Calculated properties

Calculations on NaLaTe2 (R-3m) with DFT-PBEsol (remark: without LO-TO splitting) yield a top optical phonon of 154 cm-1.
When LiInTe2 (I-42d) is measured, the band gap is 1.5 eV (tetragonal, direct). With HISS+SOC, we obtain for chalcopyrite LiInTe2 (I-42d) a computed band gap of 2.25 eV.
Calculations on TiPdNiGa (F-43m) with DFT-HSE06 yield an energy of formation of -0.65 eV/atom.
Calculations on ordered Hf0.5Zr0.5B2 (P6/mmm) with DFT-HSE06 yield an elastic constant C33 of 479.0 GPa, an elastic constant C44 of 279.6 GPa, a Poisson's ratio (Hill average) of 0.119, a longitudinal speed of sound in a polycrystal of 8.374 km/s, a transverse speed of sound in a polycrystal of 5.507 km/s and an elastic Debye temperature of 833.2 K.
Calculations on Cs2SrF4 (I4/mmm) (pressurized to 1 GPa) with DFT-r2SCAN yield a lowest optical phonon at the zone centre (negative if imaginary) of 38.61 cm⁻¹.
With DFT-PBEsol, we obtain for AgCuZnSiTe2Se2 (P1) an energy of formation of -0.22 eV/atom.
Calculations on Cd3Mg2Se5 (R3m) (+3.6% shear strain between [1-100] and [11-20]) with DFT-r2SCAN yield a computed band gap of 1.44 eV.
With DFT-r2SCAN, we obtain for Ge4S5O3 (P1) a volume of 20.9 Å³/atom.
Calculations on Ca3AlO (Pm-3m) (uniaxial [110] strain of +1%, laterally clamped) with DFT-PBEsol (remark: without LO-TO splitting) yield a top optical phonon of 280 cm-1.
With DFT-r2SCAN, we obtain for ordered Sc0.25Al0.75N (Amm2) (pressurized to 5 GPa) a longest distance from Al to its first shell of neighbours of 1.949 Å and a change in volume of -2.492 %.
Calculations on Pt2AuZn3 (P4/mmm) (pressurized to 4.5 GPa) with DFT-r2SCAN yield a density of states within about 0.2 eV of the Fermi level of 0.246 states/eV per atom.
With DD-r2SCANH, we obtain for Sr2Ca2SbBiO (I4mm) (uniaxial [001] strain of -2%) a computed band gap of 1.71 eV.
With MACE-MPA-0 (machine-learned potential), we obtain for KCu4P3 (R-3m) a lowest optical phonon at the zone centre (negative if imaginary) of 67.68 cm⁻¹.
Calculations on rhombohedral bismuth (uniaxial [1-100] strain of -1.5%) with DFT-HSE06 yield a lowest optical phonon at the zone centre (negative if imaginary) of 92.94 cm⁻¹.
Calculations on MnFe2Al3 (P4/mmm) with DFT-PBEsol yield a net moment of 0.53 μB/atom.
Calculations on cadmium aluminate (P-42m) with DFT-HSE06 yield a density of 4.171 g/cm³, a mean distance to the nearest neighbour of 1.833 Å, a lattice constant a of 4.224 Å, a lattice constant c of 5.141 Å and a mean distance from the Al site to its 4 nearest neighbours of 1.773 Å.
Calculations on Y5GaN6 (P2/m) with DFT-PBEsol yield a computed band gap of 0.37 eV.
With DFT-r2SCAN, we obtain for CaCu4As2 (R-3m) (+2.25% shear strain between [0001] and [1-100]) a lowest optical phonon at the zone centre (negative if imaginary) of 65.21 cm⁻¹.
Calculations on TiNbPd4 (Pmmm) with r2SCAN+SOC yield an energy of formation of -0.53 eV/atom.
Calculations on Rb2ZnGeSe4 (I-42m) (-3% biaxial strain parallel to (100)) with DFT-PBEsol yield a computed band gap of 1.48 eV.
Calculations on In2Ga2PAs3 (R3m) (+3% biaxial strain in the (10-10) plane) with Hartree-Fock yield a volume of 27.1 Å³/atom.
Calculations on V5Os (Cmmm) with MACE-MPA-0 (machine-learned potential) yield a shear modulus (Hill average) of 86.03 GPa, a Young's modulus (Hill average) of 231.6 GPa, a Poisson's ratio (Hill average) of 0.346, a longitudinal speed of sound in a polycrystal of 6.351 km/s, a transverse speed of sound in a polycrystal of 3.081 km/s and an elastic Debye temperature of 432.0 K.
Calculations on TiCo4Ag3 (I4/mmm) with DFT-r2SCAN (remark: doubtful; without LO-TO splitting) yield a top optical phonon of 271 cm-1.
With DFT-r2SCAN, we obtain for NiRh2 (Immm) a density of 11.52 g/cm³, a mean distance to the nearest neighbour of 2.581 Å, a lattice constant a of 2.672 Å, a lattice constant b of 3.643 Å, a lattice constant c of 7.835 Å and a mean distance from the Ni site to its 12 nearest neighbours of 2.617 Å.
Calculations on BeCuP (R-3m) with DFT-r2SCAN (remark: doubtful: two programs disagree under PBEsol) yield a mean lattice thermal conductivity at 300 K of 4.933 W/(m K), a lattice thermal conductivity along the c axis at 300 K of 4.231 W/(m K) and a mean lattice thermal conductivity at 300 K with a single isotope of each element of 4.951 W/(m K).
With DFT-HSE06, we obtain for MgTaIrZn (F-43m) a computed band gap of 0.32 eV.
With HISS, we obtain for Mg6Ga3Si2Ge (C2) (-0.8% biaxial strain parallel to (001)) a volume of 19.2 Å³/atom.
Calculations on MgZn5S2Se4 (Cm) (uniaxial [001] strain of -0.5%) with DFT-r2SCAN yield a computed band gap of 2.19 eV.
Experimentally, RbZn2BO3Cl2 (R32) has an optical gap of 6.26 eV (UV absorption). Calculations on RbZn2BO3Cl2 (R32) with DFT-HSE06 yield a computed band gap of 5.61 eV.
Calculations on ZnInNO (Pmc21) with DFT-r2SCAN yield a computed band gap of 0.48 eV.
Calculations on Ca2ZnSnN (P4/mmm) (on the lattice of Ca2MgSnN) with DFT-r2SCAN yield a density of states within about 0.2 eV of the Fermi level of 0.509 states/eV per atom, a Drude plasma energy (mean over directions) of 3.801 eV, a Drude plasma energy (in the basal plane) of 2.769 eV, a Drude plasma energy (along c) of 5.294 eV, a resistivity times mean free path, ρλ (mean over directions) of 18.09 10⁻¹⁶ Ω m² and a resistivity times mean free path, ρλ (in the basal plane) of 25.85 10⁻¹⁶ Ω m².
Calculations on TaMoAs2 (Imm2) (-1% biaxial strain parallel to (100)) with DFT-PBEsol yield a phonon-limited resistivity at 300 K of 24.8 μΩ cm.